Simulation summary

formula, space group, method, result, experiment
Y11MnW12O48, "P2/m, no. 10", r2SCAN+U, atomic volume 13 Å3/atom, -
HfV2O7, "C2, no. 5", r2SCAN meta-GGA, atomic volume 15 Å3/atom, HfV2O7 (Pa-3): volume = 16.77 Å³/atom (diffraction)
Zn6Hf7N14, "P3, no. 143", r2SCAN meta-GGA, shear modulus of elasticity 75 GPa; Young's modulus (Y) 197 GPa, -
2H-SiC, "P63mc, no. 186", r2SCAN+rVV10, calculated density 3.23 g/cm³; crystal binding energy relative to isolated atoms 6.58 eV per atom, "density = 3.18 g/cm³ (α (2H), single crystal, whiskers); SiC (phase not stated): cohesive energy = 1227 kJ/mol (0 K)"